DFT results

crystal	space group	case	functional	remark	result	observed
RbKZn2Sb2	P-3m1	-	PET-OMAD-S (machine-learned potential)	-	ΔH_f -0.37 eV atom⁻¹	-
AgLiHgSiTe4	I-4	-	Hartree-Fock+SOC	-	calculated band gap 6.11 eV	-
Ag2InSnSb2	R3m	-1.5% uniaxial strain along [0001]	BEEF-vdW	-	DOS near E_F (about ±0.2 eV) 0.438 states/eV per atom; strain-induced change in total energy 0.191 meV atom⁻¹; uniaxial stress (+ tensile, − compressive) -0.299 GPa	-
Cu2CdSiS4	Pmn21	+1.5% uniaxial strain along [010]	HLE17	-	calculated band gap 2.01 eV	unstrained Cu2CdSiS4 (orthorhombic, Pmn21): band gap = 2.45 eV
Sn3GeO8	P-4m2	-	GW (G0W0@r2SCAN)	-	calculated minimum direct band gap 3.791 eV	-
Sb2S2Se	R-3m	at 4.5 GPa	HSE12	-	calculated band gap 0.58 eV	Sb2S2Se (alloy, Pnma): band gap = 1.42 eV (film, optical transmission)
Ga4Te3Se	P3m1	+2.25% shear strain between [0001] and [11-20]	rVV10	without LO-TO splitting	top zone-centre optical mode 270 1/cm	-
Mg6NPAs2	Fm-3m	-	HSE06	-	mass per unit volume 3.155 g/cm³; mean nearest-neighbour distance 2.327 Å; a 8.951 Å; average nearest-neighbor distance at the 12-coordinate As site 3.169 Å	-
MgHg2Zn3S6	P3m1	at 0.5 GPa	DD-RSH-CAM	-	calculated minimum direct band gap 2.358 eV	-
Mg3HgO4	Cmmm	-	PBEsol	-	θ_D from the mean sound velocity 448.1 K	-
WRh	Pmma	-	WC	-	cell volume per atom 14.6 A^3/atom	-
chalcopyrite CuAlS2	-	-	LMBJ	-	calculated band gap 2.50 eV	band gap = 3.6 eV (direct)
VWPt2	Cmmm	-	r2SCAN	-	mass per unit volume 17.68 g/cm³; mean nearest-neighbour distance 2.693 Å; a 5.385 Å; b-axis length 8.089 Å; unit-cell edge length c 2.695 Å; average nearest-neighbor distance at the 12-coordinate Pt site 2.750 Å	-
TiNbVW	F-43m	at 1.5 GPa	MACE-MPA-0 (machine-learned potential)	-	lowest optical-branch frequency at the BZ center (negative for an imaginary mode) 155.6 1/cm	-
MgZrPdAg	F-43m	-	LDA	-	DOS near E_F (about ±0.2 eV) 0.751 states/eV per atom; avg. Fermi velocity v_F 4.085 10⁵ m/s	-
Ag2AlF5	Immm	-	r2SCAN+D3(BJ)-ATM	without LO-TO splitting	top zone-centre optical mode 604 1/cm	-
Hg2SiS4	I-4	-	LMBJ	-	electron effective mass 0.32 m_e	-
wurtzite SiC	-	+1.6% uniaxial strain along [1-100]	PBEsol	-	calculated minimum direct band gap 3.733 eV	unstrained SiC (3C, F-43m): smallest direct gap = 6.0 eV (298 K)
Cu3Au-type Pt3In	-	+1.5% uniaxial strain along [111]	optB88-vdW	without LO-TO splitting	top zone-centre optical mode 174 1/cm	-
TaIrGe	F-43m	-	PET-MAD-S 1.6 (machine-learned potential)	-	polycrystalline P-wave velocity 4.641 km/s; speed of sound (shear waves, polycrystal) 2.398 km/s; θ_D from the mean sound velocity 305.2 K	-
NiSiGe	Pmn21	-	LDA	-	ΔH_f -0.25 eV atom⁻¹	-
Zr3C	R-3c	-	MACE-MPA-0 (machine-learned potential)	without LO-TO splitting	top zone-centre optical mode 458 1/cm	-
VTi3C4	I4/mmm	-	r2SCAN	-	mass per unit volume 5.143 g/cm³; mean nearest-neighbour distance 2.129 Å; a 4.281 Å; unit-cell edge length c 8.548 Å; average nearest-neighbor distance at the 6-coordinate V site 2.132 Å	-
HgGa2S2Se2	C2	+3% shear strain between [100] and [010]	PBEsol	doubtful	total (electronic + ionic) dielectric constant 12.5	-
MgScPt	Cmcm	-	r2SCAN+SOC	-	ΔH_f -0.94 eV atom⁻¹	-
SrO	P63/mmc	on the lattice of BaO	MN12-SX	-	calculated minimum direct band gap 3.197 eV	SrO (Fm-3m): smallest direct gap = 5.79 eV (at X, at an unstated temperature, by optical measurements, on a single crystal)
Al3NPAs	Imm2	-2% biaxial strain in the (001) plane	PBEsol	-	cell volume per atom 16.8 A^3/atom	-
NaAg3Br3I	P4/mmm	-	SG4	-	speed of sound (shear waves, polycrystal) 1.349 km/s; θ_D from the mean sound velocity 155.8 K	-
Nb4InSiC2	P-6m2	on the lattice of Nb4InGaC2	r2SCAN	-	ρ(300 K) 34.9 μΩ cm	-
Y3ZrSn2	P-4m2	-	r2SCAN	-	ΔH_f -0.69 eV atom⁻¹	-
PdAuNiSn2	P3m1	-0.5% biaxial strain in the (10-10) plane	HSE06	-	DOS near E_F (about ±0.2 eV) 0.273 states/eV per atom; strain-induced change in total energy 0.432 meV atom⁻¹; average in-plane stress (σ_xx + σ_yy)/2 (tensile > 0) -0.705 GPa	-
Heusler TiCo2Al	Fm-3m	+1% uniaxial strain along [110]	r2SCAN	-	DOS near E_F (about ±0.2 eV) 0.296 states/eV per atom; avg. Fermi velocity v_F 4.518 10⁵ m/s; DOS spin polarization near E_F 98.68 %; maximum spin magnetic moment on a single atom 0.824 Bohr magnetons; strain-induced change in total energy 1.186 meV atom⁻¹; uniaxial stress (+ tensile, − compressive) 3.025 GPa	unstrained TiCo2Al (Fm-3m): ordered moment = 0.35 μB (for Co)